DFT results

Crystal & Symmetry & Case & Functional & Result & lab value \\
\hline
B$_4$AsP$_3$ & P3m1 & - & HSE06 & HSE06 bulk modulus 167 GPa; elastic shear modulus μ at the HSE06 level 165 GPa; HSE06 Young's modulus 372 GPa & - \\
ScInF6 & No. 148 & - & r2SCAN & minimum eigenvalue of the hole effective-mass tensor 6.63 mₑ; effective hole mass m$_h$* along the direction of largest mass 9.83 mₑ; hole density-of-states effective mass 15.48 mₑ; separation ΔE between the top valence band and the next lower band at the hole band edge 0.00 eV; minimum splitting between the top two valence bands near the VBM 0.00 eV; splitting between the spin-up and spin-down valence band maxima 0.00 eV & - \\
PdAu & Pmma & - & r2SCAN & enthalpy of formation -0.08 eV/atom & - \\
17 µm of 3C-BN, doped to 2e15 cm⁻³ & - & - & PBEsol & energy relative to the constituent binaries 0.0 meV per atom & - \\
cubic CdO2 & Pa-3 & - & r²SCAN+rVV10 & calculated bandgap 1.90 eV & - \\
Zr$_2$SnC MAX phase(10-12) surface & - & - & r²SCAN+rVV10 & surface energy per unit area 2.07 J m⁻² & - \\
ZnIn2Al2O7 & R3m & - & r2SCAN & shear elastic modulus 78 GPa; Young's modulus 206 GPa & - \\
K$_4$PbF$_6$ & R-3c & compare: mixture & LDA & calculated Kohn–Sham gap in the local-density approximation (LDA) 4.71 eV & - \\
LaCoSi$_2$ & Cmcm & - & r2SCAN & mean atomic volume 17.9 Å3/atom & - \\
ZrCuSiP & P4/nmm & - & r2SCAN & crystallographic density D$_x$ 5.84 g/cc; energy relative to competing phases 20 meV per atom; cohesive energy E$_c$ 5.20 eV/atom; total DOS at the Fermi energy 0.15 per eV per atom & - \\
Na$_3$ScBr$_6$ & P-31c & - & r²SCAN+rVV10 & mean atomic volume 29.0 Å3/atom & volume = 29.78 Å³/atom (diffraction) \\
K$_2$BaTe$_2$ & P-3m1 & - & r²SCAN+rVV10 & mean atomic volume 43.0 Å3/atom & - \\